First-principles data

Within PBEsol, AlSb (F-43m) (remark: doubtful) is found to have a static dielectric constant of 13.3. Measurements on AlSb (F-43m) find a static permittivity of 12.04.

Within PBE, cubic Zn₃MgO₄ (Pm3̄m, cubic) is found to have a static dielectric constant of 23.0.

rhombohedral ZnK₄PAs (R3m, rhombohedral) was studied in PBEsol (remark: doubtful), where its static dielectric constant equals 8.6.

rock-salt SrTe (Fm3̄m, cubic) was studied in PBEsol, where its static dielectric constant equals 11.6.

monoclinic Al₃Ga₂ScN₆ (C2/m, monoclinic) was studied in PBE, where its static dielectric constant equals 37.4.

zinc-blende GaP (F-43m) was studied in PBE, where its static dielectric constant equals 13.0. In the lab, it shows a static permittivity of 10.86 (zincblende, 75.7 K, low-frequency capacitance).

Within LDA, rhombohedral Pt₃CaBaO₈ (R3m, rhombohedral) (remark: doubtful) is found to have a static dielectric constant of 9.6.

Within PBE, tetragonal Be₂SiGeAs₄ (I4̄, tetragonal) (remark: doubtful) is found to have a static dielectric constant of 13.1.

Within PBEsol, SiGeO4 (P1) is found to have a static dielectric constant of 4.0.

scheelite-type VYO₄ was studied in PBE, where its static dielectric constant equals 17.5. Experiment gives VYO4 (I41/amd) a static permittivity of 11.03 (polycrystal, microwave TE01δ resonator).

Within PBEsol, cubic BeTe (F4̄3m, cubic) is found to have a static dielectric constant of 8.6.

trigonal PbBaSrF₆ (P3m1, trigonal) was studied in PBEsol, where its static dielectric constant equals 15.7.

Within PBE, c-BP is found to have a static dielectric constant of 9.2. Experimentally, it has a static permittivity of 11.

orthorhombic AlGaSbAs (I2₁2₁2₁, orthorhombic) was studied in PBE (remark: doubtful), where its static dielectric constant equals 16.0.

rhombohedral BiLi₂AsO₆ (R3, rhombohedral) was studied in PBE, where its static dielectric constant equals 13.9.

Within PBEsol, cubic CaF₂ (Fm3̄m, cubic) is found to have a static dielectric constant of 8.0. Experiment gives it a static permittivity of 6.8 (fluorite).